DFT results

- ZnMoO4 (P2/c), -1.5% uniaxial strain along [001]: r²SCAN frequency of the lowest Γ-point optical mode (negative values denote imaginary frequencies) 91.28 cm^-1
- Ac₄N₂Se₃ (C2/m): GGA-PBEsol computed energy gap 1.00 eV
- EuAgTeF (P4/nmm): GGA-PBEsol frequency of the lowest Γ-point optical mode (negative values denote imaginary frequencies) 52.90 cm^-1
- GaAl₂B₂Sb₅ (R3m), -1.5% uniaxial strain along [0001], other dimensions held: r²SCAN (remark: without LO-TO splitting) highest phonon wavenumber at q = 0 (without LO–TO splitting) 586 cm^-1
- Sc₃Al₂AgSe₈ (R3m): r²SCAN+D3(BJ)-ATM+SOC atomic volume 23.6 Å^3/atom
- NaIrSe2 (R-3m): LDA computed energy gap 0.59 eV
- CsRb₅Cl₂Br₄ (C2/m): HSE06 computed energy gap 5.47 eV
- TiZrNi2 (Amm2): HSE06 density of states N(E) averaged over approximately E_F ± 0.2 eV 0.411 states/eV per atom, avg. Fermi velocity v_F 3.723 10⁵ m/s
- CaMg₂Sb₂ (P-3m1): M05 computed energy gap 1.93 eV
- wurtzite AlAs (P63mc), at 2 GPa: r²SCAN atomic volume 22.3 Å^3/atom; vs measured: AlAs (F-43m) at ambient pressure: volume = 22.67 Å³/atom (diffraction)
- TiAl₅ (R-3c): LDA atomic volume 15.6 Å^3/atom
- Cu₂AgVTe₄ (P-42m): TM conduction-band effective mass 2.38 m0
- TiS₂ (R3m), on the lattice of TiSe2: rVV10 density of states N(E) averaged over approximately E_F ± 0.2 eV 0.992 states/eV per atom, avg. Fermi velocity v_F 0.903 10⁵ m/s
- LaAu₄ (I4/mmm): HSEsol density of states N(E) averaged over approximately E_F ± 0.4 eV 0.313 states/eV per atom
- BaPd2Zn (R-3m): SevenNet-l3i5 (machine-learned potential) ΔH_f -0.56 eV/atom
- K₂PI₅ (I4mm): SevenNet-l3i5 (machine-learned potential) frequency of the lowest Γ-point optical mode (negative values denote imaginary frequencies) 14.44 cm^-1